Ta2CrN3 (space group P-6)
functional: HSE06 hybrid DFT
largest spin moment on one atom: 2.170 μB

MnBaSb2 (space group I4/mmm), -0.75% strain applied along the [110] axis
functional: DFT (PBEsol)
largest spin moment on one atom: 3.608 μB
energy relative to the unstrained cell: 0.401 meV/atom
uniaxial stress, positive in tension: -0.542 GPa
measured: MnBaSb2 (I4/mmm): ordered moment = 3.95 μB (for Mn, at 4 K, by neutron diffraction, on a single crystal)

Li3FeNi4O8 (space group C2/m)
functional: r2SCAN meta-GGA
largest spin moment on one atom: 4.050 μB

VMnCa2O6 (space group I4/mmm)
functional: r2SCAN meta-GGA
largest spin moment on one atom: 3.480 μB

VCl3, free-standing 2D crystal
functional: LDA+U
remark: not the ground state
largest spin moment on one atom: 1.953 μB

CoRh2O4 (space group Fd-3m), at 6 GPa
functional: r2SCAN meta-GGA
largest spin moment on one atom: 2.554 μB
measured: CoRh2O4 (cubic spinel, Fd-3m) at ambient pressure: ordered moment = 3.11 μB (for Co, 4 K, neutron powder diffraction)

V2Co2MgO8 (space group C2/m)
functional: r2SCAN meta-GGA
largest spin moment on one atom: 2.670 μB

NiCr4P (space group P4/mcc)
functional: DFT (PBE)
largest spin moment on one atom: 0.000 μB

NiCoBr4, free-standing 2D crystal
functional: r2SCAN meta-GGA
largest spin moment on one atom: 2.588 μB

NiCu6O4 (space group P21212)
functional: r2SCAN meta-GGA
largest spin moment on one atom: 1.580 μB

In2Zn2Co2O7 (space group P63/mmc)
functional: r2SCAN meta-GGA
largest spin moment on one atom: 2.660 μB

MnMgSi2O6 (space group C2/c)
functional: r2SCAN meta-GGA
largest spin moment on one atom: 4.570 μB

MnTiCd2O6 (space group P4/mmm)
functional: DFT (PBE)
largest spin moment on one atom: 2.629 μB

Li2Zr2MnF14 (space group C2/m)
functional: PBE+U
largest spin moment on one atom: 3.130 μB

VLiF4 (space group I41/a), ferromagnetically ordered
functional: DFT (PBEsol)
largest spin moment on one atom: 1.583 μB

Co2Rb4O5 (space group C2/c)
functional: PBE+U
largest spin moment on one atom: 2.880 μB